First-principles data

* ordered InAs0.5Sb0.5 (I-42d): HSE06 calculated minimum direct energy gap 0.246 eV; vs experiment: InAs0.5Sb0.5 (alloy, zinc blende, F-43m): band gap = 0.11 eV (film, 5 K, magneto-infrared transmission)
* ordered In0.75Al0.25Sb(11-20) slab (P3m1), film 11.3 angstroms in thickness: MS-B86bl calculated minimum direct energy gap 1.038 eV
* Al5PAsSb3 (Imm2): HSE12 calculated minimum direct energy gap 1.785 eV
* Rb2CdSbH(010) slab (P2_1/m), film 4.7 angstroms in thickness: r2SCAN calculated minimum direct energy gap 1.505 eV
* SnGeSTe (Pm): SCAN+rVV10 calculated minimum direct energy gap 0.742 eV
* rubidium copper oxide RbCuO2 (Cmcm), (100) surface, film 12.1 angstroms in thickness: HSE06 calculated minimum direct energy gap 2.850 eV
* plumboselite (Pb3SeO5) (Cmc2_1), two-dimensional (2D) nanosheet, 1 ML: HSE06 calculated minimum direct energy gap 4.115 eV
* ordered PbS0.75Se0.25(100) slab (P2_1/m), film 7.9 angstroms in thickness: HSE06 calculated minimum direct energy gap 1.832 eV